We ran HSE06+D3(BJ) on YClBr₂ (space group C2/m) and found that its calculated energy gap is 5.07 eV.
When Sr₂LiAgTe₂F₂ (space group P4̄m2) is calculated with SCAN, the calculated energy gap is 2.29 eV.
When RbZnI3 (space group C2/m) is calculated with HSE06, the calculated energy gap is 4.20 eV.
When W₂Mo₃S₂Se₈ (space group Cm) is calculated with HSE12s, the calculated energy gap is 1.32 eV.
We ran r²SCAN+D3(BJ)-ATM on Au₅Zn₂ (space group C2/c) and found that its calculated energy gap is 0.00 eV.
We ran HSE06 on a (100) film of Sr6MgAg (about 9 Å thick ({110} on the underlying tetragonal axes), with In for the outermost Mg) and found that its calculated energy gap is 0.00 eV.
We ran r2SCAN on a (100) film of Pd4Au4Ag (about 8 Å thick (on the ordered crystal's own axes), with Cu for the outermost Au) and found that its calculated energy gap is 0.00 eV.
When Rb₆Na₂Au₄Bi₃Sb (space group Cm) is calculated with HSE06, the calculated energy gap is 1.13 eV.
We ran LDA on the (10-10) surface of Mo2CoNi2Si4 (space group P-3m1) (13.0 Å film) and found that its calculated energy gap is 0.00 eV.
When a (112̄0)-oriented surface of Ta₂Nb₂C₃ (space group R3̄m) (thickness t = 7.8 Å) is calculated with HSE06, the calculated energy gap is 0.00 eV.
We ran HSE06 on the (001) surface of Ca2RhN2 (space group I4/mmm) (18.4 Å film) and found that its calculated energy gap is 0.00 eV.
We ran rVV10 on SbBO₃ (space group P1̄) and found that its calculated energy gap is 2.87 eV.
When HfSe₃ (space group P2₁/m) is calculated with HSE06+D3(BJ), the calculated energy gap is 0.62 eV. Experimentally, it has a band gap of 1.02 eV.
When a (110)-oriented surface of NbCoCuIn (space group F4̄3m) (thickness t = 10.8 Å) is calculated with HSE06, the calculated energy gap is 0.00 eV.
When TaWMo₂ (space group Immm) is calculated with HSE06, the calculated energy gap is 0.00 eV.
When CaMgAgAu₄ (space group I4̄m2) is calculated with HSE12s, the calculated energy gap is 0.00 eV.
We ran PBEsol on a (110)-oriented surface of Mo₂IrCo (space group P4/mmm) (thickness t = 5.7 Å) and found that its calculated energy gap is 0.00 eV.
We ran r2SCAN on a (100)-oriented surface of IrPdZnSn (space group I4̄m2) (thickness t = 6.2 Å) and found that its calculated energy gap is 0.00 eV.
When a (001)-oriented surface of Ca₃CrN₃ (space group Cmcm) (thickness t = 7.5 Å) is calculated with r2SCAN (remark: doubtful: the cells may be in different spin or electronic states, so their differences needn't come from the stated change), the calculated energy gap is 0.47 eV.
We ran r2SCAN on Y₂VIr₃ (space group R3̄m) and found that its calculated energy gap is 0.00 eV.
We ran r2SCAN on a (100)-oriented surface of GeSc₂Te₄ (space group I4̄m2) (thickness t = 11.6 Å) and found that its calculated energy gap is 0.78 eV.
We ran HSE06 on BAl4PAs4 (space group Cm) and found that its calculated energy gap is 1.21 eV.
When V₂MoFe (space group Fm3̄m) is calculated with HISS+SOC, the calculated energy gap is 0.00 eV.
We ran PBEsol on a (111)-oriented surface of cubic YSn₃ (thickness t = 5.4 Å) and found that its calculated energy gap is 0.00 eV.